DFT results

1. Al4B6O15 (No. 146): DFT-HSE06 theoretical bandgap 7.76 eV
2. AgNbO3 (No. 148): DFT-HSE06 theoretical bandgap 3.90 eV; vs experiment: AgNbO3 (Pbcm): band gap = 2.8 eV (polycrystal, UV-vis absorption)
3. In3Pt12V (No. 123): DFT-r2SCAN theoretical bandgap 0.00 eV
4. RbAgSeO4 (P63): DFT-HSE06 theoretical bandgap 3.83 eV